We ran GGA-PBE on trigonal W<sub>2</sub>ReO<sub>9</sub> [P-3m1] and found that its D(E) averaged from about 0.4 eV below to about 0.4 eV above E<sub>F</sub> is 0.142 states/eV per atom.

When orthorhombic PdCoSi [Amm2] is calculated with r2SCAN+rVV10, the magnetic moment is 0.34 μB/atom.

We ran rigid-ion Morse (force field) on orthorhombic Ba<sub>2</sub>SrZr<sub>3</sub>O<sub>9</sub> [Amm2] (remark: doubtful; without LO-TO splitting) and found that its highest optical phonon frequency at Γ is 892 cm^-1.

When monoclinic Cu<sub>3</sub>GeO<sub>4</sub> [Cm] (at 3 GPa) is calculated with r2SCAN+rVV10, the theoretical E<sub>g</sub> is 0.00 eV.

When Li4SbTaO6 [C2] is calculated with PBE0@PBE, the theoretical direct gap E<sub>g</sub>,dir is 5.030 eV.

When alpha-GeTe [R3m] (-2.4% biaxial strain in the (0001) plane) is calculated with HSE, the theoretical direct gap E<sub>g</sub>,dir is 0.603 eV.

When AlSbP2Br2 [P2/m] (at 1 GPa) is calculated with GGA-PBEsol, the unit-cell edge length a is 4.651 angstrom, the unit cell dimension b is 3.856 angstrom, the lattice parameter c is 7.716 angstrom, the crystal density is 4.498 g/cm3, the average distance from each atom to its closest neighbor is 2.454 angstrom and the minimum first-shell distance around P is 2.116 angstrom.

When monoclinic Mg<sub>4</sub>HfSiO<sub>8</sub> [C2/m] is calculated with GGA-PBE, the ε<sub>s</sub> is 14.4.

We ran GGA-PBE on LiVAsO5 [Pnma] and found that its magnetic moment is 0.12 μB/atom.

When cubic KBiTi<sub>2</sub>O<sub>6</sub> [Fm-3m] is calculated with LDA (VWN), the effective mass of electrons is 0.28 m_0.

We ran GGA-PBEsol on orthorhombic KNaS [Pnma] and found that its crystal density is 2.130 g/cm3, its average distance from each atom to its closest neighbor is 2.921 angstrom, its unit-cell edge length a is 7.707 angstrom, its unit cell dimension b is 4.578 angstrom, its lattice parameter c is 8.320 angstrom and its ⟨d⟩ from the S site to its 9 NNs is 3.065 angstrom. Measurements on KNaS (Pnma) find a = 7.703, b = 4.604, c = 8.293 Å (cell quoted from ICSD 62658, on the paper's own axes).

When monoclinic In<sub>5</sub>Sn [C2/m] (+1.5% biaxial strain in the (010) plane, other dimensions held) is calculated with GGA-PBE, the D(E) averaged from about 0.2 eV below to about 0.2 eV above E<sub>F</sub> is 0.508 states/eV per atom, the energy relative to the unstrained structure is 2.938 meV per atom and the mean in-plane stress σ<sub>∥</sub> (positive = tensile) is 0.995 GPa.

We ran PET-OMat-S (machine-learned potential) on Ru4GeSi3 [R3] and found that its lowest Γ-point phonon frequency excluding acoustic modes (imaginary reported as negative) is 135.1 cm^-1.

When cubic GdPtHgCd [F-43m] (+2.4% uniaxial strain along [111]) is calculated with LDA+U, the D(E) averaged from about 0.2 eV below to about 0.2 eV above E<sub>F</sub> is 0.570 states/eV per atom, the ⟨v<sub>F</sub>⟩ is 6.898 10⁵ m/s, the spin polarization near the Fermi level is 3.95 % and the largest atomic spin magnetic moment is 6.940 Bohr magnetons.

We ran r²SCAN on trigonal ordered CdS<sub>0.5</sub>Se<sub>0.375</sub>Te<sub>0.125</sub> [P3m1] and found that its theoretical E<sub>g</sub> is 0.26 eV.

When m-hafnium oxide (-0.5% biaxial strain in the (010) plane) is calculated with PET-OMAD-S (machine-learned potential), the energy relative to the unstrained structure is 0.475 meV per atom and the mean in-plane stress σ<sub>∥</sub> (positive = tensile) is -1.107 GPa.

We ran GGA-PBE on monoclinic In<sub>3</sub>PAsBi [Pm] (on the lattice of In3PAsSb) and found that its average distance from each atom to its closest neighbor is 2.654 angstrom and its ⟨d⟩ from the Bi site to its 4 NNs is 2.858 angstrom.

We ran MACE-MPA-0 (machine-learned potential) on orthorhombic Ti<sub>2</sub>CN [Pmmm] (P4/mmm order) and found that its configurational energy (Pmmm ordering taken as zero) is -9.272 meV per atom.

We ran MACE-MPA-0 (machine-learned potential) on monoclinic ordered Mg<sub>0.25</sub>Zn<sub>0.75</sub>O [Pc] and found that its mean atomic volume is 12.4 Å^3/atom.

We ran GGA-PBE on Hf2NbVSi4 [Pmmm] (on the lattice of Ti2NbVSi4) and found that its D(E) averaged from about 0.2 eV below to about 0.2 eV above E<sub>F</sub> is 0.515 states/eV per atom.

When orthorhombic MnFe<sub>3</sub>Pt<sub>2</sub>Ni<sub>2</sub> [Pmmm] is calculated with GGA-PBE, the magnetic moment is 1.72 μB/atom.

When tetragonal ZrAl<sub>3</sub> (zirconium trialuminide) [I4/mmm] (on the lattice of TiAl3) is calculated with PET-OMAD-S (machine-learned potential) (remark: without LO-TO splitting), the highest optical phonon frequency at Γ is 379 cm^-1.

We ran PBE+D3(BJ) on orthorhombic Mo<sub>3</sub>VS<sub>8</sub> [Imm2] (+0.5% uniaxial strain along [001]) and found that its unit-cell edge length a is 3.143 angstrom, its unit cell dimension b is 23.70 angstrom, its lattice parameter c is 5.484 angstrom, its crystal density is 4.839 g/cm3, its average distance from each atom to its closest neighbor is 2.375 angstrom and its minimum first-shell distance around S is 2.338 angstrom.

When a 2D form of InSe (indium monoselenide) (+1% biaxial strain in its plane) is calculated with PET-MAD-S 1.6 (machine-learned potential) (remark: without LO-TO splitting), the highest optical phonon frequency at Γ is 226 cm^-1.

We ran GGA-PBE on LaB3O6 [C2] and found that its formation energy is -2.73 eV/atom.

We ran GGA-PBEsol on monoclinic CuVAsO<sub>6</sub> [Cc] and found that its crystal density is 4.092 g/cm3, its average distance from each atom to its closest neighbor is 1.722 angstrom, its unit-cell edge length a is 9.998 angstrom, its unit cell dimension b is 8.937 angstrom, its lattice parameter c is 5.505 angstrom and its conventional unit cell angle β is 109.6 degrees.

We ran DFT-LDA on tetragonal SrAg<sub>2</sub>Sn<sub>2</sub> [I4/mmm] and found that its mean atomic volume is 23.9 Å^3/atom. Experimentally, it has a volume of 25.58 Å³/atom (diffraction).

When La2FeAlO6 [Fm-3m] (at 3 GPa) is calculated with LAK (remark: doubtful: the run may have ended in a false, metastable or unconverged electronic or spin state), the D(E) averaged from about 0.2 eV below to about 0.2 eV above E<sub>F</sub> is 0.711 states/eV per atom, the spin polarization near the Fermi level is -50.59 % and the largest atomic spin magnetic moment is 2.211 Bohr magnetons.

We ran GGA-PBE on orthorhombic KBiHf<sub>2</sub>O<sub>6</sub> [Amm2] (+2.4% biaxial strain in the (001) plane, other dimensions held) (remark: doubtful) and found that its energy relative to the unstrained structure is 16.86 meV per atom.

When orthorhombic BaSrTiSnO<sub>6</sub> [Pmmm] is calculated with LDA+U, the theoretical direct gap E<sub>g</sub>,dir is 3.058 eV.

When LaThRu6B4 [P6/mmm] (-2% biaxial strain in the (10-10) plane) is calculated with GGA-PBEsol, the theoretical E<sub>g</sub> is 0.00 eV.

When Hf2SnSiO8 [I-4m2] (+4.5% biaxial strain in the (100) plane) is calculated with r²SCAN (remark: without LO-TO splitting), the highest optical phonon frequency at Γ is 878 cm^-1.